Calculated properties

Compound	Space group	Case	Theory	Result	observed
LaGaSe$_2$	Cm, no. 8	-	optB88-vdW	volume 25.7 Å³/atom	-
FeCSi	C2/m, no. 12	alternating spin-up and spin-down (010) planes	r²SCAN	volume 9.5 Å³/atom	-
magnesium ferrite	Imma, no. 74	-	HSE	bulk modulus 187 GPa	MgFe2O4 (spinel, Fd-3m): bulk modulus = 170.5 GPa (300 K, powder XRD equation of state)
2H-zinc sulfide	-	shear strain of +1.2% between the [1-100] and [11-20] directions	GGA-PBEsol	computed band gap 2.13 eV	unstrained ZnS (2H, P63mc): band gap = 3.91 eV (2 K, gap at Gamma)
Ni$_8$AuAgSn$_2$	P3m1, no. 156	-	MACE-MPA-0 (machine-learned potential)	elastic constant C11 229.4 GPa; elastic constant C12 126.6 GPa; elastic constant C13 108.2 GPa; elastic constant C33 195.4 GPa; elastic constant C44 17.03 GPa	-
BaLu2PdO5	P4/mbm	on the lattice of BaLa2PdO5	Hartree-Fock	median energy of the optical transitions 19.85 eV	-
GeSiO4	P-421m	-0.8% biaxial strain in the (100) plane	GGA-PBEsol	static permittivity 12.3	-
CdPb4S3Se2	I4/mmm	-	GGA-PBEsol	elastic constant C33 125.3 GPa; elastic constant C44 11.89 GPa; Poisson's ratio (Hill average) 0.290; longitudinal speed of sound in a polycrystal 3.342 km/s; transverse speed of sound in a polycrystal 1.818 km/s; elastic Debye temperature 204.1 K	-